[rVV10] GaAl₃Ge₄Se₄ (No. 12): compression modulus = 36 GPa
[r2SCAN+SOC] TiZrHf₆N₂ (No. 123), P4/mmm ordering, 33% unlike pairs: computed band-gap energy = 0.00 eV
[r2SCAN meta-GGA] FePd4Ni4 (I4/mmm): density of electronic states g(E) within roughly 0.2 eV on either side of the Fermi level = 0.806 states/eV per atom, spin polarization near E_F = -67.91 %, largest atomic spin magnetic moment = 3.388 μ_B
[TM] CrRh2Pb (I4/mmm): density of electronic states g(E) within roughly 0.4 eV on either side of the Fermi level = 0.563 states/eV per atom, largest atomic spin magnetic moment = 2.993 μ_B
[r2SCAN meta-GGA] Ni₂PdPtCr₂ (No. 123) (remark: not the ground state; doubtful): compression modulus = 248 GPa
[DFT (PBEsol)] SnY₂MgO₆ (No. 187): hole effective mass m_h* harmonically averaged over directions = 1.429 m_e
[SevenNet-l3i5 (machine-learned potential)] Au₂LaO₄ (No. 88): atomic volume = 14.4 Å³/atom
[LDA (VWN)] cubic LAO (No. 221), (001) biaxial strain, ε = -2%: computed lowest direct bandgap = 3.271 eV; vs experiment: unstrained LaAlO3 (R-3c): band gap 5.6 eV (single crystal, optical measurement)